Calculated properties

At the r²SCAN+rVV10 level, MnNiBe2 intermetallic (P4/mmm) shows a volume of 9.6 A^3/atom.

According to r2SCAN, BaPb3 intermetallic (R-3m) has a volume of 34.2 A^3/atom.

At the r2SCAN level, KAu3Zn2 intermetallic (P6/mmm) shows a volume of 20.6 A^3/atom.

According to r2SCAN, Ba3In3Ge20 (barium indium germanide) (Pm-3n) has a volume of 25.2 A^3/atom.

At the r²SCAN+U level, MnRe2O6 (C2/m) shows a volume of 11.3 A^3/atom.

At the PBE level, Hf2AlGe2 (hafnium aluminum germanide) (P4/mbm) shows a volume of 18.2 A^3/atom.

At the r2SCAN level, Ti7Fe9Al2 intermetallic (P-3m1) shows a volume of 12.4 A^3/atom.

According to r2SCAN, LiCrSe2 (lithium chromium selenide) (Fd-3m) has a volume of 18.4 A^3/atom.

At the r²SCAN+U level, Cs3Fe2F9 (cesium iron fluoride) (P6_3/mmc) shows a volume of 19.8 A^3/atom. In the lab, it shows a volume of 18.45 Å³/atom (diffraction).

At the r2SCAN level, PbS (lead sulfide) (P2_1/m) shows a volume of 46.4 A^3/atom. Measurements on PbS (Fm-3m) find a volume of 26.06 Å³/atom (250 K, diffraction).

At the PBE level, GdScS3 (gadolinium scandium sulfide) (Pnma) shows a volume of 21.7 A^3/atom. As measured, it has a volume of 21.24 Å³/atom (diffraction).

According to r2SCAN, Cs2CuAuO2 (cesium copper gold oxide) (Fmmm) has a volume of 25.7 A^3/atom.

According to HSEsol, defect chalcopyrite CdIn2Te4 has a volume of 34.6 A^3/atom. In the lab, CdIn2Te4 (I-4) shows a volume of 34.10 Å³/atom (diffraction).

At the r2SCAN level, EuRhGa3 (Cmcm) shows a volume of 19.1 A^3/atom.

At the r²SCAN+U level, K2Mn3V8O17 (C2) shows a volume of 12.3 A^3/atom.

At the HSE06 level, Na2PdH3 (sodium palladium hydride) (Cmmm) shows a volume of 14.7 A^3/atom.

At the r²SCAN+U level, monoclinic FePO4 (P21/c) shows a volume of 13.9 A^3/atom. When it is measured, the volume is 13.69 Å³/atom (295 K, diffraction).

According to r²SCAN+rVV10, K2Ni4GeP3 (Pm) has a volume of 19.0 A^3/atom.

According to r2SCAN, Ru3Ga2Al (P4/mmm) has a volume of 13.4 A^3/atom.

At the r2SCAN level, HgF4 (mercury fluoride) (Cmce) shows a volume of 15.3 A^3/atom.

At the PBE level, NaMnF4 (R-3) shows a volume of 14.7 A^3/atom. As measured, NaMnF4 (P21/c) has a volume of 12.81 Å³/atom (diffraction).

At the r2SCAN level, NdYO3 (neodymium yttrium oxide) (Cmc2_1) shows a volume of 14.8 A^3/atom.

At the PBE level, KNbN2 (potassium niobium nitride) (I-42d) shows a volume of 18.8 A^3/atom.

According to r²SCAN+U+rVV10, K2NiFeCl6 (potassium nickel iron chloride) (P2_1/c) has a volume of 22.6 A^3/atom.